{"compound": "TiNbC₂", "space_group": "No. 187", "method": "DFT (LDA)", "V/N [Å^3/atom]": 12}
{"compound": "InAl2As2Bi", "space_group": "P3m1", "method": "MS2", "formation energy per atom [eV atom⁻¹]": -0.2}
{"compound": "CuSc₄AlTe₈", "space_group": "No. 111", "method": "hybrid DFT (HSE06)", "lowest zone-centre optic mode frequency (negative when imaginary) [cm^-1]": 21.46}
{"compound": "MnAl2Te4", "space_group": "I-42m", "method": "PBEsol+DMFT", "maximum dynamically screened moment of a d shell in the paramagnetic state [Bohr magnetons]": 4.812, "maximum instantaneous local moment of a d shell [Bohr magnetons]": 4.833}
{"compound": "YTiAl₄", "space_group": "No. 216", "method": "DFT (r2SCAN)", "formation energy per atom [eV atom⁻¹]": -0.4}
{"compound": "Cs₂ScAlTe₄", "space_group": "No. 5", "system": "ε_biax = +3% in the (001) plane", "method": "DFT (LDA)", "V/N [Å^3/atom]": 40}
{"compound": "CuHg₂GaTe₄", "space_group": "No. 121", "method": "r2SCAN+D3(BJ)-ATM", "remark": "doubtful: the gap is so narrow that the bands may be crossed or inverted", "calculated Eg (direct) [eV]": 0.089}
{"compound": "PbCdSn2Se4", "space_group": "P2/m", "method": "MACE-MPA-0 (machine-learned potential)", "K0 [GPa]": 48}
{"compound": "InSi₅", "space_group": "No. 123", "method": "optB88-vdW", "formation energy per atom [eV atom⁻¹]": 0.6}
{"compound": "RbK₂TeH", "space_group": "No. 123", "method": "revTPSS", "V/N [Å^3/atom]": 33}
{"compound": "BeAg₂TiSe₄", "space_group": "No. 121", "method": "SevenNet-l3i5 (machine-learned potential)", "remark": "without LO-TO splitting", "highest phonon wavenumber at q = 0 (without LO–TO splitting) [cm^-1]": 439}
{"compound": "Lu₂Ir₃Ga", "space_group": "No. 166", "method": "PET-OMat-S (machine-learned potential)", "second-order elastic constant C44 [GPa]": 46.64, "Voigt-Reuss-Hill Poisson ratio ν_VRH": 0.316, "polycrystalline P-wave velocity [km s⁻¹]": 4.129, "transverse acoustic velocity vT in polycrystalline form [km s⁻¹]": 2.140, "Debye temperature from elastic constants [K]": 274.2}
{"compound": "TiSe2Br2", "space_group": "C2/m", "method": "vdW-DF-C09", "calculated Eg (direct) [eV]": 0.617}
{"compound": "Hg₂Zn₄S₃Se₃", "space_group": "No. 156", "system": "-1% uniaxial strain parallel to [0001]", "method": "DFT (r2SCAN)", "total energy per atom referenced to zero strain [meV/atom]": 0.683, "σ_uniaxial (tensile > 0) [GPa]": -0.939}
{"compound": "La3ZrO", "space_group": "Pm-3m", "method": "mTASK", "density of states N(E) averaged over approximately EF ± 0.2 eV [states/eV per atom]": 0.788}
{"compound": "LaLu₃S₈", "space_group": "No. 1", "method": "MACE-MPA-0 (machine-learned potential)", "Hill-averaged shear modulus GH [GPa]": 25.26, "VRH Young's modulus [GPa]": 67.87, "Voigt-Reuss-Hill Poisson ratio ν_VRH": 0.344, "polycrystalline P-wave velocity [km s⁻¹]": 4.373, "transverse acoustic velocity vT in polycrystalline form [km s⁻¹]": 2.135, "Debye temperature from elastic constants [K]": 251.1}
{"compound": "GaAlN₂", "space_group": "No. 123", "method": "DFT (r2SCAN)", "cell length a [Å]": 2.924, "c [Å]": 4.140, "theoretical density [g/cm^3]": 5.851, "average nearest-neighbor distance ⟨dNN⟩ [Å]": 2.068, "shortest N–neighbor distance in the first coordination shell [Å]": 2.068, "distance from N to its farthest first-shell neighbor [Å]": 2.070}
{"compound": "Hg₂GeSiBi₄", "space_group": "No. 82", "method": "rev-vdW-DF2", "formation energy per atom [eV atom⁻¹]": 0.3}
{"compound": "FeCo2Ga", "space_group": "Fm-3m", "system": "+0.75% uniaxial strain along [111]", "method": "hybrid DFT (HSE06)", "calculated bandgap energy [eV]": 0.0, "experiment": "unstrained FeCo2Ga (Fm-3m): band gap 0 eV (metallic, no gap)"}
{"compound": "YIrZn", "space_group": "No. 63", "method": "hybrid DFT (HSE06)", "calculated bandgap energy [eV]": 0.0}
{"compound": "CaMgTe₂", "space_group": "No. 166", "system": "ε_biax = -2.4% in the (0001) plane", "method": "DFT (r2SCAN)", "V/N [Å^3/atom]": 28}
{"compound": "Ba2CN2BrI", "space_group": "Cm", "method": "PET-MAD-S 1.6 (machine-learned potential)", "formation energy per atom [eV atom⁻¹]": -1.7}
{"compound": "TlAsF₆", "space_group": "No. 166", "method": "G0W0+BSE", "lowest direct exciton binding energy [eV]": 2.366, "photon energy of the first optically allowed exciton resonance [eV]": 7.073, "index of refraction n at a wavelength of 589 nm accounting for electron-hole attraction": 1.550}
{"compound": "Ba3CdN2O", "space_group": "P4/mmm", "method": "hybrid DFT (HSE06)", "K0 [GPa]": 60}
{"compound": "La₄Pd₂Zn₂BC", "space_group": "No. 139", "method": "DFT-PBEsol", "density of states N(E) averaged over approximately EF ± 0.2 eV [states/eV per atom]": 0.660}
{"compound": "MgThBr6", "space_group": "P-31m", "method": "r2SCAN+D3(BJ)", "formation energy per atom [eV atom⁻¹]": -2.0}
{"compound": "Al₅P₂Sb₃", "space_group": "No. 119", "method": "DFT-PBEsol", "calculated bandgap energy [eV]": 0.6}
{"compound": "BaTiTa2O8", "space_group": "P-3m1", "method": "hybrid DFT (HSE06)", "remark": "without LO-TO splitting", "highest phonon wavenumber at q = 0 (without LO–TO splitting) [cm^-1]": 1000}
{"compound": "AuNi₇", "space_group": "No. 225", "method": "EAM (force field)", "V/N [Å^3/atom]": 12}
{"compound": "MgTiO3", "space_group": "Cmcm", "method": "DFT (LDA)", "formation energy per atom [eV atom⁻¹]": -3.3, "experiment": "MgTiO3 (R-3): formation enthalpy -1573.6 kJ/mol"}
{"compound": "Ta₂V₄C₃", "space_group": "No. 156", "method": "SevenNet-0 (machine-learned potential)", "formation energy per atom [eV atom⁻¹]": -0.5}
{"compound": "InScO3", "space_group": "P63/mmc", "method": "DFT-PBEsol", "theoretical density [g/cm^3]": 5.398, "average nearest-neighbor distance ⟨dNN⟩ [Å]": 2.082, "cell length a [Å]": 3.431, "c [Å]": 12.54, "⟨dNN⟩ (Sc site, 5-fold coordination) [Å]": 2.032}